Simulation summary

copper oxyselenite (space group P21/c) | r2SCAN meta-GGA | largest local moment: 0.64 μ_B | magnetization: 0.00 T | energy of the lowest non-ferromagnetic order relative to the ferromagnetic state: -12 meV per magnetic atom; vs experiment: Cu2O(SeO3) (P213): saturation moment per atom 0.151 μB (single crystal, 5 K, magnetometry); Cu2O(SeO3) (cubic chiral, P213): ordered moment 0.92 μB (for Cu, 20 K, neutron powder diffraction)
La3U2O10 (space group C2/m) | HSE06 hybrid DFT (remark: the magnetic order is undecided) | largest local moment: 0.87 μ_B | magnetization: 0.06 T | energy of the lowest non-ferromagnetic order relative to the ferromagnetic state: 0.0 meV per magnetic atom